Computed values

We ran HSE06 on Lu₃GeV₇WO₂₄ (space group P1) and found that its V/N is 12 Å^3/atom.

We ran r2SCAN+rVV10 on Ca3Pr22C8Br40 (space group P-1) and found that its G-modulus is 14 GPa and its elastic modulus is 36 GPa.

We ran r2SCAN on Li₄SrO (space group Pmmm) and found that its V/N is 20 Å^3/atom.

We ran r2SCAN on R-niobium pentoxide and found that its V/N is 14 Å^3/atom. As measured, it has a volume of 14.64 Å³/atom (diffraction).

We ran r2SCAN+D4 on the (10-18) surface of Al2SiS2 (space group P-3m1) (remark: may be polar) and found that its surface formation energy is 0.8 J/m2.

We ran r2SCAN on the (1 0 0) surface plane of MgInAlSiO₆ (space group P2₁) and found that its surface formation energy is 1.3 J/m2.

When the (0001) surface plane of SnV₂I₆ (space group P3̄m1) is calculated with r2SCAN+rVV10, the surface formation energy is 0.1 J/m2.

When Ni2O3 (space group C2/m) is calculated with r2SCAN+U, the K_0 is 120 GPa.

We ran r2SCAN on Rb₂KGaO(O₂)₂ (space group P1̄) and found that its hole self-trapping energy is 1.25 eV and its self-trapped hole level depth is 2.72 eV.

We ran r2SCAN, an upper bound on Mg₅Mo₆O₁₅ (space group I4̄m2) and found that its polar well depth is 0.0 meV/atom and its energy barrier for polarization reversal is 0.0 meV/atom.

We ran r2SCAN on ScAu₃ (space group I4/mmm) and found that its V/N is 18 Å^3/atom.

When La₂FePd₆ (space group Fm3̄m) is calculated with r2SCAN, the G-modulus is 13 GPa and the elastic modulus is 39 GPa.

When ZnIn2SnN4 (space group Pmn21) is calculated with the study of doping limits (r2SCAN, against HSE06's band edges), the p-type pinning energy relative to the VBM is 1.35 eV and the n-type pinning energy below the CBM is -1.03 eV.

We ran r2SCAN on Ta₁₃C₁₂Sb₂ (space group P3̄m1) and found that its D_calc is 13.24 g/cm^3, its energy relative to the most stable decomposition products is 31 meV/atom, its cohesive energy (E_coh) is 8.02 eV/atom and its DOS at the Fermi level is 0.32 per eV per atom.

When Bi₂Sc₄N₃ (space group P3̄m1) is calculated with r2SCAN, the D_calc is 6.85 g/cm^3, the energy relative to the most stable decomposition products is 72 meV/atom, the cohesive energy (E_coh) is 5.46 eV/atom and the DOS at the Fermi level is 0.17 per eV per atom.

When the (1 3 0) surface plane of Ti₂O₃ (titanium(III) oxide) (space group Immm) (on: cation, u: Ti 3) is calculated with r2SCAN+U with 3 eV on Ti, the E_ads(CO) on a metal or metalloid ion is -0.67 eV.